Simulation summary

| Compound | Space group | System | Theory | Remark | Result | measured |
|---|---|---|---|---|---|---|
| PdCu2 | No. 139 | - | r2SCAN+SOC | - | electronic density of states near the Fermi level (within about 0.4 eV) 0.285 states/eV per atom | - |
| KFe2Se3 | No. 63 | - | r²SCAN | - | electronic density of states near the Fermi level (within about 0.4 eV) 0.496 states/eV per atom; spin polarisation near the Fermi level 44.17 %; largest on-site spin moment 2.334 μ_B | ordered moment = 2.1 μB (for Fe, 5 K, neutron powder diffraction) |
| Ta2Mo3S5Se5 | No. 8 | - | rVV10 | - | electronic density of states near the Fermi level (within about 0.4 eV) 0.429 states/eV per atom | - |
| HfPd3 | No. 166 | - | TM | - | electronic density of states near the Fermi level (within about 0.4 eV) 0.209 states/eV per atom | - |
| MgZr6Sn | No. 187 | In incorporated on the Sn sublattice, 1 in every 6 substituted | N12 | - | electronic density of states near the Fermi level (within about 0.4 eV) 0.993 states/eV per atom | - |
| TiAuAl | No. 107 | In incorporated on the Al sublattice, 1 in every 9 substituted | SCAN | - | electronic density of states near the Fermi level (within about 0.4 eV) 0.574 states/eV per atom | - |
| FeCo4 | No. 187 | Ni incorporated on the Fe sublattice, 25% Ni doping | AM05 | - | electronic density of states near the Fermi level (within about 0.4 eV) 1.238 states/eV per atom; spin polarisation near the Fermi level -28.97 %; M_tot per cell 31.76 μ_B; largest on-site spin moment 2.207 μ_B | - |
| Nb3Pd2 | I4/mmm | neutral O interstitial, 25-atom cell | HSE | - | electronic density of states near the Fermi level (within about 0.4 eV) 0.561 states/eV per atom | - |
| YScSb2 | P-3m1 | neutral Sb interstitial, 36-atom cell | mBEEF | - | electronic density of states near the Fermi level (within about 0.4 eV) 0.242 states/eV per atom | - |
| BaZnIn6 | P4/mmm | neutral H interstitial, 32-atom cell | AM05 | - | electronic density of states near the Fermi level (within about 0.4 eV) 0.303 states/eV per atom | - |
| Hf2Mo3Cr | R-3m | - | GGA-PBEsol | - | electronic density of states near the Fermi level (within about 0.4 eV) 0.635 states/eV per atom | - |
| MoAl5 | No. 182 | Ti incorporated on the Al sublattice (site 3 of 3), 1 in every 30 substituted | GAM | - | electronic density of states near the Fermi level (within about 0.4 eV) 0.255 states/eV per atom | - |
| La2Rh3Co2B4 | No. 69 | - | WC | - | electronic density of states near the Fermi level (within about 0.4 eV) 0.412 states/eV per atom | - |
| BaIrGa6 | No. 123 | - | GGA-PBEsol | - | electronic density of states near the Fermi level (within about 0.4 eV) 0.393 states/eV per atom | - |
| ScZrSnC | No. 164 | - | LDA | - | electronic density of states near the Fermi level (within about 0.4 eV) 0.387 states/eV per atom | - |
| BaAg2 | No. 65 | - | r²SCAN | doubtful | electronic density of states near the Fermi level (within about 0.4 eV) 0.390 states/eV per atom | - |